Formula & Symmetry & Case & Method & Remark & Highest phonon wavenumber at q = 0 (without LO–TO splitting) [cm-1] & measured \\
\hline
FeInLa$_3$ & Pm-3m & - & PET-OMat-S (machine-learned potential) & without LO-TO splitting & 100 & - \\
LiTaIrAl & F-43m & - & PET-OMat-S+D3(BJ) (machine-learned potential) & without LO-TO splitting & 462 & - \\
CdInSSb & R3m & - & MACE-MPA-0 (machine-learned potential) & without LO-TO splitting & 255 & - \\
Ba$_4$CuO$_5$ & I4/m & - & MACE-MPA-0 (machine-learned potential) & without LO-TO splitting & 347 & - \\
Ru2Ag2Co & R3m & - & MACE-MPA-0 (machine-learned potential) & without LO-TO splitting & 200 & - \\
CoIn$_2$Si$_2$ & C2/m & - & MACE-MPA-0 (machine-learned potential) & without LO-TO splitting & 319 & - \\
HfPd9Si2 & P4/mmm & - & PBEsol & without LO-TO splitting & 243 & - \\
CCr$_2$GeLaSi & P4mm & - & PBEsol & without LO-TO splitting & 536 & - \\
Na2PtF6 & P-3m1 & - & PBEsol & without LO-TO splitting & 599 & - \\
α-ThSi2-type LaSi$_2$ & - & - & r2SCAN & without LO-TO splitting & 410 & - \\
Pt3Ni4Sn & C2/m & - & PBEsol & without LO-TO splitting & 244 & - \\
C7H3F2N & P21/m & at 4 GPa & rVV10 & without LO-TO splitting & 3209 & - \\
ZrB12 & Fm-3m & +1.2% biaxial strain in the (111) plane & HSE06 & without LO-TO splitting & 1101 & unstrained ZrB12 (Fm-3m): highest zone-centre phonon = 1090 cm⁻¹ (single crystal, polarised Raman scattering) \\
F$_6$NiRh & P-31c & - & MACE-MPA-0 (machine-learned potential) & without LO-TO splitting & 583 & - \\
NiO$_3$Sb & Pnma & - & PET-OMat-S (machine-learned potential) & not the ground state; without LO-TO splitting & 551 & - \\
Al$_2$Bi$_3$Ga & P3m1 & - & PBEsol & without LO-TO splitting & 294 & - \\